## orthorhombic Ba2ScNbO6 (Amm2), ε_biax = -4.5% in the (010) plane
DFT (PBEsol) results
longest distance from Ba to its first shell of neighbours: 3.006 Å
strain normal to the (010) plane: 3.009 %

## monoclinic GeSe2 (C2/c), in the unit cell of SiSe2
r2SCAN meta-GGA results
mean distance to the nearest neighbour: 2.350 Å
mean distance from the Ge site to its 4 nearest neighbours: 2.361 Å

## Ru5Rh (C2/m), +2.4% biaxial strain in the (001) plane, other dimensions held
r2SCAN meta-GGA results
mean distance to the nearest neighbour: 2.658 Å
shortest distance from Rh to its first shell of neighbours: 2.683 Å
longest distance from Rh to its first shell of neighbours: 2.766 Å

## moganite (SiO2), uniaxial [100] strain of +1.5%
DD-r2SCANH results
computed smallest direct gap: 10.52 eV
experiment: unstrained SiO2 (P42/mnm): optical gap 8.75 eV (single crystal, 290 K, optical absorption threshold)